As measured, MgCu2SiS4 (Pmn21) has a band gap of 3.2 eV (orthorhombic). We ran CAM-B3LYP on wurtzite-stannite MgCu2SiS4 (geometry: r2SCAN) and found that its computed band gap is 5.97 eV.
Experimentally, Ta4CaO11 (P6322) has a band gap of 4.4 eV (powder). When Ta4CaO11 (space group No. 182) (geometry: r2SCAN) is calculated with evGW0, the computed band gap is 5.72 eV.
Experiment gives Bi12SiO20 (I23) a band gap of 3.4 eV (80 K, photocurrent excitation). We ran DFT-HSE06 on sillenite-type bismuth silicon oxide (geometry: r2SCAN) and found that its computed band gap is 3.61 eV.
We ran HSEsol on brucite (MDH) and found that its computed band gap is 6.35 eV.
When Cu2CsI3 (space group No. 63) (based on the r²SCAN-rVV10 crystal structure) is calculated with B3LYP, the computed band gap is 3.59 eV.
In experiments on NaScSe2O6 (Pnma), the optical gap is 5.5 eV (298 K, UV-vis diffuse reflectance). When NaScSe2O6 (space group No. 62) (geometry: r2SCAN) is calculated with HISS, the computed band gap is 6.05 eV.
Measurements on FeP4 (P21/c) find a band gap of 0.32 eV (monoclinic, 300 K, thermal gap, twice the resistivity activation energy, resistivity vs temperature). We ran DD-r2SCANH on alpha-iron tetraphosphide (space group No. 14) (geometry: r2SCAN) and found that its computed band gap is 1.69 eV.
As measured, Tl2Hg3Se4 (C2/c) has an optical gap of 1.57 eV (at an unstated temperature). We ran evGW0 on Tl2Hg3Se4 (space group C2/c) (on the r2SCAN+rVV10 structure) and found that its computed band gap is 2.01 eV.
Experimentally, EuO (Fm-3m) has a band gap of 1.12 eV. We ran vdW-DF-cx on EuO (space group Fm-3m) and found that its computed band gap is 0.00 eV.
Experimentally, CsInCl3 (I4/m) has an optical gap of 2.9 eV (charge-ordered distorted double perovskite, 300 K, optical absorbance in diamond anvil cell). We ran HSE06 with spin-orbit coupling on CsInCl3 (space group I4/m) (on the r2SCAN+rVV10 structure) and found that its computed band gap is 2.56 eV.
In the lab, KTaO3 (Pm-3m) shows a band gap of 3.5 eV (n-type). When potassium metatantalate (space group No. 221) (geometry: r2SCAN) is calculated with HISS, the computed band gap is 4.33 eV.
Experiment gives CoSb3 (Im-3) a band gap of 0.03 eV (skutterudite, ultraviolet photoemission spectroscopy). When CoSb3 (space group Im-3) is calculated with HSEsol, the computed band gap is 0.72 eV.
Experimentally, LaCuOSe (P4/nmm) has a band gap of 2.8 eV (powder, diffuse reflectance absorption edge). We ran B3LYP on lanthanum copper oxyselenide (space group No. 129) and found that its computed band gap is 2.87 eV.
We ran GLLB-SC on boron antimonide (space group No. 216) (geometry: r2SCAN) and found that its computed band gap is 1.12 eV.
We ran HSEsol on CsCl-type ammonium chloride (space group No. 215) and found that its computed band gap is 6.53 eV.
Experiment gives GaCd2AgS4 (Pmn21) an optical gap of 2.15 eV (orthorhombic, 300 K). We ran r2SCAN+rVV10 on wurtz-stannite GaCd2AgS4 and found that its computed band gap is 1.57 eV.
Experiment gives TmTe (Fm-3m) a band gap of 0.3 eV (approximate value). We ran CAM-B3LYP on rock-salt thulium(II) telluride (space group No. 225) (4f states included as valence states, at the r2SCAN+U-optimized geometry) and found that its computed band gap is 3.54 eV.
In the lab, V2NaO5 (Pmmn) shows an optical gap of 0.9 eV (single crystal, 300 K, ellipsometry). We ran r2SCAN0 on α′-V2NaO5 and found that its computed band gap is 2.43 eV.
In the lab, LuPO4 (I41/amd) shows an optical gap of 8.6 eV (host exciton creation energy). When zircon-type lutetium(III) phosphate (space group No. 141) is calculated with BLYP, the computed band gap is 5.75 eV.
In experiments on CeOs4P12 (Im-3), the optical gap is 0.3 eV (filled skutterudite, optical). We ran revTPSS on CeOs4P12 (space group Im-3) and found that its computed band gap is 0.28 eV.
We ran DFT-PBE on tetrachlorotitanium (space group No. 14) and found that its computed band gap is 3.49 eV.
In the lab, Cs2MgSn3Se8 (P212121) shows a band gap of 1.92 eV (orthorhombic). We ran HSE06 with spin-orbit coupling on Cs2MgSn3Se8 (space group P212121) (on the r2SCAN+rVV10 structure) and found that its computed band gap is 2.07 eV.
When Ag2WO4 (Fd-3m) is measured, the band gap is 3.21 eV (powder, diffuse reflectance). We ran r2SCANh on spinel disilver tungstate (geometry: r2SCAN) and found that its computed band gap is 3.00 eV.
Experimentally, ZnGa2Se4 (I-4) has a band gap of 2.2 eV (defect chalcopyrite, 298 K, approximate). When defect chalcopyrite ZnGa2Se4 (space group I-4) (on the r2SCAN structure) is calculated with QSGW with the vertex, the computed band gap is 3.07 eV.
When tetragonal AuCsCl3 perovskite is calculated with HSE06+D3, the computed band gap is 1.40 eV.
When CdSe (P63mc) is measured, the band gap is 1.7 eV (bulk). We ran rVV10 on wurtzite cadmium(II) selenide (space group No. 186) and found that its computed band gap is 0.24 eV.
As measured, BaGe2 (orthorhombic, Pnma) has a band gap of 1.0 eV. When ThSi2-type BaGe2 (space group I41/amd) is calculated with r2SCANh, the computed band gap is 0.00 eV.
In experiments on Si (Fd-3m), the band gap is 1.1 eV (bulk). We ran DD-RSH-CAM on diamond cubic Si (space group Fd-3m) (on the r2SCAN structure) and found that its computed band gap is 1.08 eV.
When SnCu2Tl2S4 (Ibam) is measured, the band gap is 1.4 eV (powder). When SnCu2Tl2S4 (space group No. 72) (geometry: r2SCAN) is calculated with LC-ωPBE, the computed band gap is 5.35 eV.
When KSbSe2 (space group No. 2) (based on the r²SCAN-rVV10 crystal structure) is calculated with G0W0@r2SCAN, plus r2SCAN's shift by spin-orbit coupling, the computed band gap is 2.41 eV.
We ran CAM-B3LYP on Bi2I4O13 (space group P212121) (on the r2SCAN structure) and found that its computed band gap is 7.42 eV.
We ran DD-RSH-CAM with spin-orbit coupling on corundum-type Mg4Ta2O9 (space group P-3c1) (on the r2SCAN structure) and found that its computed band gap is 7.63 eV.